Simulation summary

DFT (r2SCAN) predicts that the half-Heusler MgNiSb (100) surface (top layer a half layer of Ni, then MgSb) has a surface energy σ of 1.2 J/m².
hybrid DFT (HSE06) predicts that the monoclinic antimony triselenide (20-1) surface (space group C2/m) (top layer Se, then Sb, from the bulk band edges) has an ionization potential of 4.9 eV. In the lab, Sb2Se3 (orthorhombic, Pbnm setting, Pnma) shows an ionisation energy of 5.13 eV ((100) face, XPS valence band edge and secondary electron cut-off).
r2SCAN with HSE06 band edges predicts that the P_Se defect in monoclinic Ba2B4Se13 (space group P21/c) (Wyckoff site 4e at 0.04, 0.15, 0.84, growth conditions giving the lowest defect formation energy) (remark: further charges may be stable) has a defect formation energy at mid-gap of 1.45 eV.
DFT (r2SCAN) gives the orthorhombic Pd3Ge (001) surface (space group Cmcm) (top layer Pd, then PdGe) a surface energy σ of 1.4 J/m².